DFT results

| formula | symmetry | system | method | remark | result | measured |
|---|---|---|---|---|---|---|
| MgPt4PdSb | P4/mmm | -1.5% biaxial strain in the (001) plane | HSEsol | - | density of states within about 0.2 eV of the Fermi level 0.248 states/eV per atom | - |
| MoPt2S4Se2 | P-6m2 | - | DFT-r2SCAN | - | density of states within about 0.2 eV of the Fermi level 0.415 states/eV per atom | - |
| VWS4 | Cmm2 | constrained to the WMoS4 lattice | optB88-vdW | - | density of states within about 0.2 eV of the Fermi level 0.529 states/eV per atom | - |
| MnTiZr6 | P-6m2 | - | SCAN+rVV10 | - | density of states within about 0.2 eV of the Fermi level 0.997 states/eV per atom; spin polarisation near the Fermi level 29.67 %; largest spin moment on one atom 3.995 μB | - |
| AlHgNb4C2 | P-6m2 | - | optB88-vdW | - | density of states within about 0.2 eV of the Fermi level 0.405 states/eV per atom | - |
| Ag2Rh4HfSi | P4/mmm | constrained to the HfRh4Zn2Si lattice | rMS-RPBEl | - | density of states within about 0.2 eV of the Fermi level 0.547 states/eV per atom | - |
| CoIr2W | Ama2 | - | DFT (LDA) | - | density of states within about 0.2 eV of the Fermi level 0.756 states/eV per atom; largest spin moment on one atom 0.000 μB | - |
| MoP2 | Cmc2_1 | uniaxial strain ∥ [100]: +1.5% | DFT-PBEsol | - | density of states within about 0.2 eV of the Fermi level 0.176 states/eV per atom; energy relative to the unstrained cell 2.709 meV/atom; uniaxial stress, positive in tension 4.014 GPa | - |
| L12-ordered Pt3Co | - | biaxial ε∥ = +2%, (110) plane | mTASK | - | density of states within about 0.2 eV of the Fermi level 0.704 states/eV per atom; mean Fermi velocity 4.571 10⁵ m/s; spin polarisation near the Fermi level -10.16 %; largest spin moment on one atom 2.428 μB | unstrained Pt3Co (Pm-3m): ordered moment = 1.64 μB (for Co, polarized neutron diffraction) |
| WZr3Se6 | R-3 | - | DFT-r2SCAN | - | density of states within about 0.2 eV of the Fermi level 0.539 states/eV per atom | - |
| Ga2YSb | P4/mmm | - | DFT-PBEsol | - | density of states within about 0.2 eV of the Fermi level 0.331 states/eV per atom | - |
| SnBa | P6_3/mmc | - | DFT-r2SCAN | doubtful | density of states within about 0.2 eV of the Fermi level 1.006 states/eV per atom; mean Fermi velocity 4.241 10⁵ m/s | - |
| GaTiCl6 | R-3 | - | DFT (LDA) | - | density of states within about 0.2 eV of the Fermi level 0.313 states/eV per atom; shear modulus (Hill average) 30.57 GPa; Young's modulus (Hill average) 74.83 GPa; elastic constant C11 77.80 GPa; elastic constant C12 18.53 GPa; elastic constant C13 31.35 GPa | - |
| AuNi3 | P6_3/mmc | - | DFT-HSE06 | - | density of states within about 0.2 eV of the Fermi level 0.225 states/eV per atom; spin polarisation near the Fermi level 7.00 %; largest spin moment on one atom 1.001 μB | - |
| MnNi6Cd | P-6m2 | - | r2SCAN-L | - | density of states within about 0.2 eV of the Fermi level 0.795 states/eV per atom; spin polarisation near the Fermi level -50.87 %; largest spin moment on one atom 3.594 μB | - |
| Au5MnSb | P4/mmm | - | DFT-HSE06 | - | density of states within about 0.2 eV of the Fermi level 0.333 states/eV per atom; spin polarisation near the Fermi level -1.38 %; largest spin moment on one atom 4.565 μB | - |
| Pd3PtGe4 | Pm | +3.38% shear, axes [100] and [010] | DFT (LDA) | - | density of states within about 0.2 eV of the Fermi level 0.274 states/eV per atom | - |
| RuCr3Ta2 | R-3m | - | SCAN | - | density of states within about 0.2 eV of the Fermi level 1.344 states/eV per atom | - |
| In2Ni3Te2 | C2/m | - | DFT (LDA) | - | density of states within about 0.2 eV of the Fermi level 0.483 states/eV per atom | - |
| WCoY2O6 | R-3 | treated as non-magnetic | DFT-PBEsol | - | density of states within about 0.2 eV of the Fermi level 0.777 states/eV per atom; energy relative to the ferromagnetic start 578.7 meV per Co atom | - |
| Al3Ni2CoZr2Hf | Amm2 | biaxial ε∥ = +2%, (001) plane | DFT-PBEsol | - | density of states within about 0.2 eV of the Fermi level 0.719 states/eV per atom; energy relative to the unstrained cell 8.471 meV/atom; mean in-plane stress, positive in tension 4.304 GPa | - |
| CoPd7Si2 | I4/mmm | - | PBEsol+SOC | doubtful | density of states within about 0.2 eV of the Fermi level 0.676 states/eV per atom | - |
| InGa3N3Sb | Cm | -2.4% biaxial strain in the (001) plane | DFT-r2SCAN | - | density of states within about 0.2 eV of the Fermi level 0.172 states/eV per atom; mean in-plane stress, positive in tension -2.077 GPa | - |
| Pd3Pt2Si4 | P3m1 | 2.5 GPa | PBEsol+SOC | - | density of states within about 0.2 eV of the Fermi level 0.392 states/eV per atom | - |